We ran HSE06+D3 on ordered ZrBr0.5Cl1.5I2 (P1) and found that its calculated E_gap is 3.23 eV.
We ran HISS on Ba3SiI2 (Fddd) and found that its calculated E_gap is 0.70 eV.
When the (100) surface of Pd5Au2Te (I4/mmm) (8.1 Å film) is calculated with DFT (PBEsol), the calculated E_gap is 0.00 eV.
When BaCu2P4 (Fddd) is calculated with r2SCAN0, the calculated E_gap is 1.53 eV.
We ran hybrid DFT (HSE06) on CsNaGeF6 (C2) and found that its calculated E_gap is 8.33 eV.
We ran hybrid DFT (HSE06) on InAl8 (I4/mmm) and found that its calculated E_gap is 0.00 eV.
As measured, MgSnO3 (phase not stated) has an optical gap of 3.38 eV (film, direct allowed, spray-deposited from 1:1 Mg:Sn solution, annealed at 500 C, Tauc plot). We ran HSEsol on MgSnO3 (R3c) and found that its calculated E_gap is 4.11 eV.
We ran hybrid DFT (HSE06) on BeHg4Se3S2 (Imm2) and found that its calculated E_gap is 0.37 eV.
Experimentally, NbSn2 (Fddd) has a band gap of 0 eV (a metal, no gap). When NbSn2 (I4/mcm) is calculated with hybrid DFT (HSE06), the calculated E_gap is 0.00 eV.
We ran hybrid DFT (HSE06) on the CaY2Au3 (110) surface (P4/mmm) (t_film = 10.1 Å) and found that its calculated E_gap is 0.00 eV.
When Cd4ZnHgS4Se2 (Cm) is calculated with M08-SO, the calculated E_gap is 3.52 eV.
We ran DFT (PBEsol) on the SrZn2F6 (11-20) surface (P-31m) (t_film = 10.6 Å) and found that its calculated E_gap is 4.31 eV.
Measurements on Cu0.75Ni0.25 (alloy, Fm-3m) find a band gap of 0 eV (metallic, no gap). We ran PBEsol+DMFT on NiCu3 (R-3m) and found that its calculated E_gap is 0.00 eV.
When the Y2IrNi (100) surface (P2_1/m) (t_film = 15.6 Å) is calculated with hybrid DFT (HSE06), the calculated E_gap is 0.00 eV.
We ran hybrid DFT (HSE06) on CsNaPH (P3m1) and found that its calculated E_gap is 1.88 eV.
When Ca (fcc, Fm-3m) is measured, the band gap is 0 eV (a metal, no gap). We ran hybrid DFT (HSE06) on hcp Ca and found that its calculated E_gap is 0.00 eV.
When BaAuIn3 (I4mm) is calculated with hybrid DFT (HSE06), the calculated E_gap is 0.00 eV.
When ordered Hf0.6Zr0.4S1.2Te0.8 (Cm) is calculated with HSE06+D3(BJ), the calculated E_gap is 0.00 eV.
When a freestanding sheet of ordered W0.5Mo0.5S0.5Se1.5 (P2_1/m) (layer count 2) is calculated with HSE06@PBE, the calculated E_gap is 1.70 eV.
We ran hybrid DFT (HSE06) on Ca2LaY (P4mm) and found that its calculated E_gap is 0.00 eV.
We ran DFT-LDA on CuGa3As2Te2 (P-4m2) and found that its calculated E_gap is 0.00 eV.
We ran DFT (r2SCAN) on the Ta5Pd (100) surface (Cmmm) (t_film = 6.9 Å) and found that its calculated E_gap is 0.00 eV.
When the HfTiAuCu (110) surface (P4mm) (t_film = 11.6 Å) is calculated with HISS, the calculated E_gap is 0.00 eV.
When Cr2MoCo5 (Cmmm) is calculated with optB88-vdW, the calculated E_gap is 0.00 eV.
We ran DFT (r2SCAN) on NbCr6SnGe5 (P-6m2) and found that its calculated E_gap is 0.00 eV.
When the Mo2IrNiGe2 (001) surface (P-4m2) (t_film = 12.6 Å) is calculated with hybrid DFT (HSE06), the calculated E_gap is 0.00 eV.
Experiment gives bulk TiAl (P4/mmm) a band gap of 0 eV (metallic, no gap). When the TiAl (010) surface (Pmma) (t_film = 13.5 Å) is calculated with hybrid DFT (HSE06), the calculated E_gap is 0.00 eV.
When the (001) surface of Hf4TiN4 (I4/m) (9.0 Å film) is calculated with TM, the calculated E_gap is 0.00 eV.
We ran DFT (r2SCAN) on the Ga2AlAsSe3 (010) surface (Cm) (t_film = 5.8 Å) (remark: doubtful: the cell's symmetry or starting geometry may have kept it from a lower structure) and found that its calculated E_gap is 0.82 eV.
When the Sc2TiRu3Si3 (010) surface (Amm2) (t_film = 5.8 Å) is calculated with HSE12, the calculated E_gap is 0.00 eV.
We ran hybrid DFT (HSE06) on LaCoC (P2_1/c) (remark: doubtful) and found that its calculated E_gap is 0.29 eV.
We ran DFT (r2SCAN) on the (100) surface of Cd2HgSe2Te (Imm2) (11.0 Å film) and found that its calculated E_gap is 1.08 eV.